Simulation summary

compound & symmetry & case & method & remark & result & experiment \\
\hline
ScAuGe & F-43m & +1.6% uniaxial strain along [111] & r2SCAN meta-GGA & - & volume 20.4 A^3/atom & unstrained ScAuGe (P63mc): volume 18.34 Å³/atom (diffraction) \\
BeZn4S4Te & R3m & -2.4% uniaxial deformation along [11-20] & PET-MAD-S 1.6 (machine-learned potential) & without LO-TO splitting & maximum zone-center phonon frequency (no LO-TO splitting) 614 1/cm & - \\
CaCoMnGe2 & I-4m2 & +1.5% (001) biaxial strain & r2SCAN meta-GGA & - & total magnetic moment per atom 0.99 Bohr magnetons per atom & - \\
LiZnAsO4 & I-4 & - & MS-PBEl & - & electron band mass 0.48 m0 & - \\